First-principles data

## strontium manganese niobium oxide Sr2MnNbO6 (space group Fm-3m, No. 225), I4/mmm before relaxation
r2SCAN results
remark: doubtful: the cell's symmetry or starting geometry may have kept it from a lower structure
atomic volume: 12.5 Å3/atom

## ruthenium molybdenum nitride Ru3MoN2 (space group P3m1, No. 156)
HSE06 results
atomic volume: 11.0 Å3/atom

## calcium chromium oxide CaCrO2 (space group P4/mmm, No. 123)
r2SCAN-L results
remark: not the ground state
atomic volume: 12.0 Å3/atom

## Sn3Mg2Se2Te3 (space group Immm, No. 71), under biaxial strain of +1.5% in the (001) plane
PET-MAD-S 1.6 (machine-learned potential) results
atomic volume: 28.6 Å3/atom

## RuW3Ni2Cu2Al8 (space group Fmmm)
PBEsol results
atomic volume: 13.5 Å3/atom

## manganese vanadium telluride MnV2Te4 (space group Cm, No. 8)
PBEsol results
atomic volume: 20.8 Å3/atom

## Ca2Ni4AgP3 (space group P-4m2)
PBEsol results
atomic volume: 14.7 Å3/atom

## Ag2GeSTe2 (space group Cmc21, No. 36), -1.6% strain applied along the [100] axis
PET-OMAD-S+D3(BJ) (machine-learned potential) results
atomic volume: 25.5 Å3/atom

## Ta7Ir intermetallic (space group Im-3m, No. 229)
vdW-DF-C09 results
atomic volume: 17.1 Å3/atom

## chalcopyrite AgAlSe2 (space group I-42d, No. 122), +1% strain applied along the [001] axis
HSE06 results
atomic volume: 24.8 Å3/atom
lab value: unstrained AgAlSe2 (I-42d): volume 23.83 Å³/atom (diffraction)

## Ti2Ru5 (space group R-3m)
HSE06 results
atomic volume: 14.2 Å3/atom

## PdNi3GeSi3 (space group R3, No. 146), -1% strain applied along the [11-20] axis
SevenNet-0 (machine-learned potential) results
atomic volume: 12.5 Å3/atom

## U3O8 (space group Cmmm)
HSE06 results
atomic volume: 15.1 Å3/atom
lab value: U3O8 (C222): volume 15.08 Å³/atom (diffraction)

## Si5CSn4 (space group R3m, No. 160), under biaxial strain of +0.5% in the (11-20) plane
GFN1-xTB (tight binding) results
atomic volume: 23.0 Å3/atom

## hexagonal ZrO, under biaxial strain of +1% in the (0001) plane
PET-MAD-S 1.6 (machine-learned potential) results
atomic volume: 13.2 Å3/atom
lab value: unstrained ZrO (Fm-3m): volume 12.33 Å³/atom (diffraction)

## NaSbO3 (space group Cmcm, No. 63), -1% strain applied along the [010] axis
r2SCAN results
atomic volume: 11.3 Å3/atom
lab value: unstrained NaSbO3 (R-3): volume 12.92 Å³/atom (diffraction)